DFT results

r2SCANh run on ZnAlON (No. 109) finished: volume = 9.1 Å³ per atom
r2SCAN meta-GGA run on Ba2HfSi2O8 (No. 147) finished: volume = 16.6 Å³ per atom
HSE06 hybrid DFT run on ordered Al2Ge0.5Si0.5As2 (No. 156) finished: volume = 22.6 Å³ per atom
r2SCANh run on LaAlTiSnO6 (No. 146) finished: volume = 11.5 Å³ per atom
rev-vdW-DF2 run on Pt7Te2Se6 (P-3m1) finished: volume = 20.8 Å³ per atom
HSE06 hybrid DFT run on In2Si2O7 (C2/m) finished: volume = 12.0 Å³ per atom; vs expt.: volume = 11.89 Å³/atom (300 K, diffraction)
r2SCAN meta-GGA run on TlPb2LaSnSe4S (No. 160) finished: volume = 30.0 Å³ per atom
r2SCAN meta-GGA run on Mg2Cu3Zn (P63/mmc) finished: volume = 14.4 Å³ per atom
r2SCAN meta-GGA run on BaPt3Ge2 (P6/mmm) finished: volume = 19.7 Å³ per atom
r2SCAN meta-GGA run on CaF2 (Pnma) finished: volume = 12.3 Å³ per atom; vs expt.: CaF2 (Fm-3m): volume = 13.59 Å³/atom (diffraction)
r2SCAN meta-GGA run on IrBe2 (No. 139) finished: volume = 10.1 Å³ per atom
r2SCAN meta-GGA run on Ga2BiSb2 (No. 156) finished: volume = 30.5 Å³ per atom
r2SCAN meta-GGA run on Mo4N3 (No. 44) finished: volume = 10.9 Å³ per atom
r2SCAN+rVV10 run on CaHBr (P4/nmm) finished: volume = 19.3 Å³ per atom; vs expt.: volume = 19.62 Å³/atom (diffraction)
r2SCAN+rVV10 run on Tb3HfS6 (No. 11) finished: volume = 20.4 Å³ per atom
r2SCAN+rVV10 run on W(TeO3)3 (No. 173) finished: volume = 13.8 Å³ per atom
HSE06 hybrid DFT run on Hg2Ga4GeSiP8 (P-42m) finished: volume = 21.1 Å³ per atom
r2SCAN meta-GGA run on YGaAs2 (No. 26) finished: volume = 26.5 Å³ per atom
r2SCAN+rVV10 run on BaPdF4 (No. 140) finished: volume = 17.0 Å³ per atom
HSE06 hybrid DFT run on Be2Ga4Sn2SiO14 (No. 1) finished: volume = 9.6 Å³ per atom
HSE06 hybrid DFT run on Be2As2O7 (Pmn21) finished: volume = 13.2 Å³ per atom
rev-vdW-DF2 run on ordered Cd0.5Zn0.5In2SnAs4 (No. 111) finished: volume = 28.1 Å³ per atom
r2SCAN meta-GGA run on Ca2Ta2O7 (No. 4) finished: volume = 12.8 Å³ per atom; vs expt.: Ca2Ta2O7 (Fd-3m): volume = 12.67 Å³/atom (diffraction)
r2SCAN meta-GGA run on HgBe3I8 (No. 9) finished: volume = 75.9 Å³ per atom
r2SCAN+U run on Zn2W3O8 (No. 186) finished: volume = 11.1 Å³ per atom
r2SCAN meta-GGA run on TmHO (No. 14) finished: volume = 13.0 Å³ per atom
r2SCAN meta-GGA run on BeAl2GeAs4 (No. 121) finished: volume = 21.4 Å³ per atom
B3LYP run on NaScTi15O32 (No. 25) finished: volume = 14.9 Å³ per atom
r2SCAN meta-GGA run on CsKLiBiO3 (No. 11) finished: volume = 21.3 Å³ per atom
r2SCAN meta-GGA run on LiZrSe2 (P-3m1) finished: volume = 20.2 Å³ per atom
r2SCANh run on NbVO4 (No. 13) finished: volume = 10.8 Å³ per atom
r2SCAN+U run on Mn2FeO3 (I-4m2) finished: volume = 12.8 Å³ per atom